marcasite-type RuP2 (Pnnm) was studied in r²SCAN+D4, where its theoretical E_g equals 0.6 eV. Measurements on RuP2 (Pnnm) find an optical gap of 0.8 eV (300 K, direct).

cubic Cs2KMnF6 was studied in LAK, where its magnetization M equals 0.4 μ_B/atom.

Pb4Ga4GeS12 (P-42_1c) was studied in revTPSS, where its lattice constant a equals 12.779 Å and its c lattice constant equals 6.098 Å. Experiment gives Pb4Ga4GeS12 (P-421c) a = 12.673, c = 6.128 Å (tetragonal).

Within r²SCAN+D3, copper diphosphide (CuP2) (P2_1/c) is found to have a lattice constant a of 5.738 Å, a unit cell dimension b of 4.758 Å, a c lattice constant of 7.453 Å and a lattice angle β of 112.69 deg. Experiment gives it a = 5.8, b = 4.806, c = 7.526 Å (X-ray diffraction, on the paper's own axes).